Computed values

## NaMnZrF7 (Cmcm)
r²SCAN results
maximum local spin moment: 4.640 μ_B

## SrMn2Ge2O8 (P1)
r²SCAN results
net magnetization: 0.61 μB/atom

## Ti2VS4Se2 (P3m1), -3% biaxial strain in the (0001) plane
PBE+D3(BJ) results
net magnetization: 0.07 μB/atom

## Cd2CrO4 (Pbam)
r²SCAN results
net magnetization: 0.00 μB/atom

## ErCo2Ni3In (Pnma)
GGA-PBE results
remark: 4f levels left out
theoretical Eg sampled on the k-grid (possibly larger than the full-zone gap, set to 0 when less than 0.1 eV): 0.00 eV

## Sc2InGaO6 (R3), +1.5% uniaxial strain along [1-100]
r²SCAN results
remark: without LO-TO splitting
highest optical phonon frequency at Γ: 644 1/cm

## ordered Hf0.25Zr0.25Ti0.5Si (Pm)
revTPSS results
D(E) averaged from about 0.2 eV below to about 0.2 eV above EF: 0.272 states/eV per atom

## Mg2ZnO3 (Immm)
GGA-PBEsol results
mean atomic volume: 9.6 A^3/atom

## ordered Si0.5Ge0.5 (P3m1), ε = +3.6% along [11-20], all other strain components zero
Tersoff (force field) results
ΔE vs. the undeformed cell: 13.72 meV per atom
uniaxial stress (tension positive): 5.614 GPa

## germanium (P43212)
r²SCAN results
theoretical Eg^dir: 0.755 eV

## TiCr4Re24 (I-43m)
GGA-PBE results
maximum local spin moment: 2.250 μ_B

## Sn3CO8 (C2)
r²SCAN results
mean atomic volume: 12.2 A^3/atom

## TiO2 (P42/mnm), on the lattice of SnO2
r²SCAN results
mh* (harmonic average over directions): 2.319 m_0
measured: unstrained TiO2 (anatase, I41/amd): hole mass = 0.8 m_e (298 K)

## Sb3InSe2Te4, sheet, +0.75% uniaxial strain in its plane, at right angles to a shortest lattice vector
GGA-PBE results
a: 4.213 Å
b-axis lattice constant: 7.404 Å
mean nearest-neighbour distance: 2.918 Å
out-of-plane distance between the outermost atoms: 7.001 Å
shortest Sb nearest-neighbour distance: 2.888 Å
d_max from Sb to its first coordination shell: 3.220 Å

## VSn3S8 (R-3m)
GGA-PBE results
mean atomic volume: 23.4 A^3/atom

## NaCuTiN2 (P-4m2)
GGA-PBE results
mean atomic volume: 14.2 A^3/atom

## Zn3Hg3S3TeSe2 (P31m)
PET-OMAD-S (machine-learned potential) results
lowest q = 0 optical phonon frequency ν_opt (minus sign if imaginary): 32.49 1/cm

## HfO2 (Pca21)
WC results
theoretical VBM–CBM gap: 4.25 eV
measured: HfO2 (phase not stated): band gap = 5.78 eV

## ordered ScIn0.5Ga0.5S3 (R3)
MS2 results
effective mass of electrons: 0.50 m_0

## GaTe, sheet, on the lattice of GaSe
PBEsol+D3 results
theoretical VBM–CBM gap: 0.70 eV

## CsSbP2O8 (P-3), +0.8% uniaxial strain along [0001]
optB88-vdW results
mh* (harmonic average over directions): 2.534 m_0
ΔE vs. the undeformed cell: 0.199 meV per atom
uniaxial stress (tension positive): 0.480 GPa

## FeRuVO6 (P42nm)
r²SCAN results
maximum local spin moment: 4.050 μ_B

## CaMnAsBr (Pmm2)
PET-OMat-S (machine-learned potential) results
remark: not the ground state
mean atomic volume: 25.3 A^3/atom

## ordered Hf0.5Zr0.5FeAl (P-62m)
GGA-PBEsol results
D(E) averaged from about 0.4 eV below to about 0.4 eV above EF: 0.851 states/eV per atom
degree of spin polarisation around EF: 3.14 %
maximum local spin moment: 0.616 μ_B

## Be5ZnO6 (Cm), -1% equibiaxial strain in (001)
SevenNet-0+D3(BJ) (machine-learned potential) results
mean atomic volume: 7.5 A^3/atom

## NbWMoS6, atomically thin sheet
optB86b-vdW results
D(E) averaged from about 0.2 eV below to about 0.2 eV above EF: 0.365 states/eV per atom

## Hg2GeSe4 (I-4), +1% equibiaxial strain in (100)
GGA-PBEsol results
mean atomic volume: 26.3 A^3/atom
measured: unstrained Hg2GeSe4 (I-4): volume = 25.87 Å³/atom (150 K, diffraction)

## perovskite barium tin oxide, initially P4mm
rigid-ion Morse (force field) results
VRH Poisson's ratio: 0.251
longitudinal wave velocity of the polycrystalline aggregate: 6.207 km s⁻¹
aggregate shear-wave velocity VS: 3.581 km s⁻¹
Debye temperature from elastic wave velocities: 490.7 K
measured: Poisson's ratio = 0.22 (cubic, ceramic), longitudinal speed of sound = 6150 m/s, or 6.15 km/s (cubic, single crystal, 298 K), transverse speed of sound = 3814 m/s, or 3.814 km/s (cubic, ceramic, about 95% dense, ultrasonic pulse-echo), Debye temperature = 522 K (ceramic, from elastic constants, 95% dense, ultrasonic pulse-echo)

## WTeSe, atomically thin sheet, +1.5% in-plane biaxial strain
DFT-LDA results
valence band maximum below the vacuum level: 5.13 eV

## Ge2ZrSnO6 (P4/mmm)
DFT-LDA results
theoretical Eg^dir: 1.653 eV

## Hf2ZrSiO8 (I-4m2), +1.5% equibiaxial strain in (001), other strain components zero
GGA-PBEsol results
mean nearest-neighbour distance: 1.856 Å
shortest O nearest-neighbour distance: 1.665 Å

## ordered Ba0.5Sr0.5TiO3 (Amm2)
HSE results
theoretical Eg^dir: 3.814 eV
measured: Ba0.5Sr0.5TiO3 (alloy, Pm-3m): smallest direct gap = 3.96 eV (film, optical transmittance)